Calculations on Be22Mo (space group Fd-3m) with DFT-r2SCAN yield a formation energy of -0.1 eV per atom. Calculations on Li8Bi2O7 (space group C2/m) with DFT-r2SCAN yield a formation energy of -1.8 eV per atom. Calculations on MnGe2F6 (space group Ibam) with r²SCAN+U yield a formation energy of -2.4 eV per atom. With r²SCAN+U, we obtain for Fe4Ni3Li4O11 (space group C2/m) a formation energy of -1.7 eV per atom. With PBE0, we obtain for CrF2 (space group P2_1/c) a formation energy of -2.8 eV per atom. Experimentally, CrF2 (P21/c) has a formation enthalpy of -775.3 kJ/mol (monoclinic, 298 K). With DFT-r2SCAN, we obtain for VTi2GeB4 (space group P3m1) a formation energy of -0.9 eV per atom. With r²SCAN+rVV10, we obtain for MnUPO (space group P4/nmm) a formation energy of -2.0 eV per atom. Calculations on BaZnF4 (space group I-42m) with DFT-HSE06 yield a formation energy of -3.2 eV per atom. With r²SCAN+U, we obtain for Fe2Rb7F11 (space group I4/mmm) a formation energy of -2.8 eV per atom. Calculations on Re2NbSb (space group Fm-3m) with r²SCAN+rVV10 yield a formation energy of 0.2 eV per atom. Calculations on VCrLa2O6 (space group P2_1/c) with DFT-r2SCAN yield a formation energy of -3.2 eV per atom. Calculations on CrFeCoO4 (space group Imma) with r²SCAN+U yield a formation energy of -1.8 eV per atom. With DFT-r2SCAN, we obtain for InPt2Sc2 (space group P3m1) a formation energy of -1.1 eV per atom. Calculations on TiTl2Ge3O9 (space group P6_3/m) with r²SCANh yield a formation energy of -1.9 eV per atom. Calculations on VNaP2S6 (space group P2/c) with DFT-r2SCAN yield a formation energy of -0.7 eV per atom. Calculations on Na8P2Se (space group Immm) with DFT-r2SCAN yield a formation energy of -0.7 eV per atom. With DFT-r2SCAN, we obtain for Zn2RaAs2 (space group I4/mmm) a formation energy of -0.8 eV per atom. With DFT-r2SCAN, we obtain for Sr2Ca5Ir3N8 (space group P4mm) a formation energy of -0.7 eV per atom. Calculations on Cd4Te3Se (space group I-42m) with DFT-HSE06 yield a formation energy of -0.6 eV per atom. With r²SCAN+rVV10, we obtain for OsCaN2 (space group Cm) (no spin) a formation energy of -0.5 eV per atom. Calculations on CoB2 (space group P6/mmm) with DFT-PBE yield a formation energy of 0.0 eV per atom. With DFT-r2SCAN, we obtain for B1 ScSb (no spin) a formation energy of -1.1 eV per atom. Experimentally, ScSb (Fm-3m) has a formation enthalpy of -224 kJ/mol (298 K, direct synthesis calorimetry). With DFT-r2SCAN, we obtain for TaBiK2O6 (space group R-3m) a formation energy of -2.1 eV per atom. Calculations on Cs2GeI6 (space group Fm-3m) with DFT-r2SCAN yield a formation energy of -0.9 eV per atom.